Simulation summary

- zinc-blende SiGe (space group F-43m, cubic), +2.25% uniaxial strain along [110]: PBEsol (remark: without LO-TO splitting) maximum zone-center phonon frequency (no LO-TO splitting) 406 1/cm [measured: Si0.5Ge0.5 (diamond-type random alloy, Fd-3m): highest zone-centre phonon = 490 cm⁻¹ (film, 300 K, Raman scattering)]
- Hf2S3Se (space group Pm, monoclinic): r²SCAN computed E_gap 1.16 eV
- Ti2Tl2O7 (space group C2/m, monoclinic): HSE06 computed E_gap 3.17 eV
- In5PN2Sb2 (space group C2/m, monoclinic): r²SCAN (remark: doubtful: it relaxed to a cell whose proportions differ from the given one's by over 8%) frequency of the lowest Γ-point optical mode (negative values denote imaginary frequencies) -64.04 1/cm
- PbGeSn2S3Se (space group Pm, monoclinic): r²SCAN0 (remark: doubtful: it includes the strain energy of another functional's geometry) enthalpy of mixing ΔH_mix from the Pm end members Pb2Sn2S3Se and Ge2Sn2S3Se -11.46 meV per atom
- TlIrZrMg (space group F-43m, cubic): PET-OMat-S (machine-learned potential) frequency of the lowest Γ-point optical mode (negative values denote imaginary frequencies) 112.9 1/cm, directionally averaged lattice thermal conductivity κ_L at room temperature 2.579 W/mK, average lattice thermal conductivity of the isotopically pure crystal at room temperature 2.590 W/mK
- CoMn (space group Pm-3m): vdW-DF-cx magnetic moment 2.00 μB/atom
- MgBeSe2 (space group I-42d, tetragonal): r²SCAN atomic volume 21.3 A^3/atom
- In2La4CaSrN2 (space group I4/mmm, tetragonal), +3.6% uniaxial strain along [110], other dimensions held: r²SCAN (remark: without LO-TO splitting) maximum zone-center phonon frequency (no LO-TO splitting) 378 1/cm
- AlBAsSb (space group Pmm2, orthorhombic), +3% uniaxial strain along [001]: PET-OMat-S (machine-learned potential) E_strained − E_unstrained 5.535 meV per atom, uniaxial stress σ (positive in tension) 2.792 GPa
- GaIn2Ag3O6 (space group C2/m, monoclinic): r²SCAN unit cell dimension a 5.510 Å, b-axis length 9.551 Å, unit-cell edge length c 6.539 Å, volumetric mass density 7.231 g/cm3, mean distance to the closest neighbouring atom 2.056 Å, β (conventional cell) 106.4 degrees
- Cu2SnTe3 (space group Imm2): SevenNet-0 (machine-learned potential) atomic volume 29.4 A^3/atom
- Zn2SrO3 (space group Immm, orthorhombic): HSE06 computed minimum direct band gap 3.564 eV
- Pd3Zr2Si (space group R-3m, rhombohedral): PBEsol computed E_gap 0.00 eV
- Ba2OS (space group R-3m, rhombohedral): HSEsol computed minimum direct band gap 3.026 eV
- Sc2CF2 (space group R-3m, rhombohedral): optB88-vdW conduction-band effective mass 0.70 m0
- Ta2InLuO8 (space group Cm, monoclinic): r²SCAN+D3(BJ)-ATM computed E_gap 4.46 eV
- LiO (space group P4_2/mnm, tetragonal): LDA atomic volume 9.4 A^3/atom [measured: LiO (P63/mmc): volume = 8.37 Å³/atom (diffraction)]
- Pb5CdSe3Te3 (space group P3m1): PBEsol C13 40.47 GPa, C33 70.63 GPa, C44 32.70 GPa, isotropic Poisson ratio (VRH) 0.313, aggregate compressional wave velocity V_P 3.116 km s⁻¹, speed of sound (shear waves, polycrystal) 1.624 km s⁻¹
- As3PTe6 (space group Cm, monoclinic): r²SCAN+D3(BJ) ω_max(Γ) of the simulation cell 289.9 1/cm, enthalpy of mixing ΔH_mix from the C2/m end members As2Te3 and P2Te3 5.202 meV per atom
- Pd2ScMg2 (space group C2/m, monoclinic): HSE03 atomic volume 17.8 A^3/atom
- In2PSb (space group C2/m): GAM near-Fermi-level density of states (DOS, window half-width ≈ 0.4 eV) 0.460 states/eV per atom
- NiMo (space group Pmma, orthorhombic), on the lattice of MoRh: LDA (remark: doubtful) mean Fermi velocity ⟨v_F⟩ 2.893 10⁵ m/s
- Al2GaIn2As5 (space group I-4m2, tetragonal): r²SCAN frequency of the lowest Γ-point optical mode (negative values denote imaginary frequencies) 49.80 1/cm